With DFT (r2SCAN), we obtain for orthorhombic Au3 In1 Sn1 (Pmmn) a modulus of rigidity of 10 GPa and a Young's modulus E of 30 GPa.
Calculations on monoclinic Ge1 Ni2 (P2₁/m) with DFT (PBEsol) yield a modulus of rigidity of 60 GPa and a Young's modulus E of 161 GPa.
Calculations on Mg7Be16N15 (P-31m) with DFT (r2SCAN) yield a modulus of rigidity of 153 GPa and a Young's modulus E of 362 GPa.
With DFT (r2SCAN), we obtain for orthorhombic Al1 Cs1 O8 W2 (Cmcm) a modulus of rigidity of 30 GPa and a Young's modulus E of 79 GPa.
With DFT (r2SCAN), we obtain for trigonal Ca1 O6 Te1 Zr1 (P312) a modulus of rigidity of 50 GPa and a Young's modulus E of 129 GPa.
Calculations on monoclinic Au9 Ga24 La4 (C2/m) with DFT (PBEsol) yield a modulus of rigidity of 26 GPa and a Young's modulus E of 72 GPa.
With r²SCAN+U+rVV10, we obtain for Fe4B6O13 (I-42m) a modulus of rigidity of 75 GPa and a Young's modulus E of 198 GPa.
Calculations on orthorhombic B6 Sc3 Si1 (Imma) with DFT (r2SCAN) yield a modulus of rigidity of 166 GPa and a Young's modulus E of 379 GPa.
Calculations on monoclinic Cu1 Ni1 O2 (C2/m) with DFT (r2SCAN) yield a modulus of rigidity of 68 GPa and a Young's modulus E of 181 GPa.
Calculations on trigonal Ca1 Ni2 O2 (P-3m1) with DFT (r2SCAN) yield a modulus of rigidity of 60 GPa and a Young's modulus E of 157 GPa.
Calculations on triclinic Se5 Sn2 Sr3 (P-1) with r²SCAN+rVV10 yield a modulus of rigidity of 24 GPa and a Young's modulus E of 61 GPa.
Calculations on cubic Al18 Mg3 Mo2 (Fd-3m) with DFT (r2SCAN) yield a modulus of rigidity of 62 GPa and a Young's modulus E of 155 GPa.
Calculations on rhombohedral Se7 Sn4 Te1 (R3m) with r²SCAN+rVV10 yield a modulus of rigidity of 24 GPa and a Young's modulus E of 59 GPa.
Calculations on tetragonal Al2 As1 Li1 S2 (I-4m2) with r²SCAN+rVV10 yield a modulus of rigidity of 30 GPa and a Young's modulus E of 77 GPa.
Calculations on orthorhombic Ru2 Tc1 Ti3 (Cmmm) with DFT (r2SCAN) yield a modulus of rigidity of 108 GPa and a Young's modulus E of 279 GPa.
With r²SCAN+rVV10, we obtain for tetragonal Cl2 La4 O4 Sb1 (I4/mmm) a modulus of rigidity of 37 GPa and a Young's modulus E of 95 GPa.
Calculations on monoclinic Bi1 Cu1 Mo6 O24 Sc2 (P2₁) with DFT (r2SCAN) yield a modulus of rigidity of 19 GPa and a Young's modulus E of 44 GPa.
With DFT (r2SCAN), we obtain for orthorhombic Be1 F4 Hg1 (Cmcm) a modulus of rigidity of 18 GPa and a Young's modulus E of 49 GPa.
Calculations on monoclinic Ca1 O4 Si1 Sr1 (P2₁/c) with r²SCAN+rVV10 yield a modulus of rigidity of 45 GPa and a Young's modulus E of 117 GPa.
With DFT (r2SCAN), we obtain for tetragonal Ir3 Pd2 Ta1 (P4mm) a modulus of rigidity of 141 GPa and a Young's modulus E of 361 GPa.
Calculations on trigonal Ca3 N2 (P-3m1) with DFT (r2SCAN) yield a modulus of rigidity of 28 GPa and a Young's modulus E of 73 GPa.
With DFT (r2SCAN), we obtain for W5B6 (P63/mmc) a modulus of rigidity of 125 GPa and a Young's modulus E of 329 GPa.
With DFT (r2SCAN), we obtain for Ba6HfO8 (Fm-3m) a modulus of rigidity of 42 GPa and a Young's modulus E of 107 GPa.
With r²SCAN+rVV10, we obtain for monoclinic Bi25 Li2 Mg24 Na26 Rh1 (P2) a modulus of rigidity of 14 GPa and a Young's modulus E of 37 GPa.
Calculations on Sc2S3 (C2/m) with DFT (r2SCAN) yield a modulus of rigidity of 28 GPa and a Young's modulus E of 69 GPa.
With DFT (r2SCAN), we obtain for triclinic Sr₂B₅O₉(OH)·H₂O (P1) a modulus of rigidity of 45 GPa and a Young's modulus E of 112 GPa.
With DFT (r2SCAN), we obtain for TaNi5 (F-43m) a modulus of rigidity of 117 GPa and a Young's modulus E of 304 GPa.
Calculations on rhombohedral In2 Mg1 Te4 (R-3m) with r²SCAN+rVV10 yield a modulus of rigidity of 14 GPa and a Young's modulus E of 36 GPa.
Calculations on monoclinic Ag2 Ge1 S4 Zn1 (Pc) with DFT (r2SCAN) yield a modulus of rigidity of 20 GPa and a Young's modulus E of 54 GPa.
Calculations on monoclinic O3 Sc2 (C2/m) with r²SCAN+rVV10 yield a modulus of rigidity of 62 GPa and a Young's modulus E of 165 GPa. Experimentally, O3 Sc2 (Ia-3) has a shear modulus of 90.52 GPa (sonic resonance) and a Young's modulus of 241.24 GPa (ceramic, transparent, low porosity).
With DFT (r2SCAN), we obtain for hexagonal N4 Ta3 V1 (P-6m2) a modulus of rigidity of 253 GPa and a Young's modulus E of 612 GPa.
Calculations on tetragonal O4 Pa1 Sm1 (I4₁/amd) with DFT (r2SCAN) yield a modulus of rigidity of 82 GPa and a Young's modulus E of 216 GPa.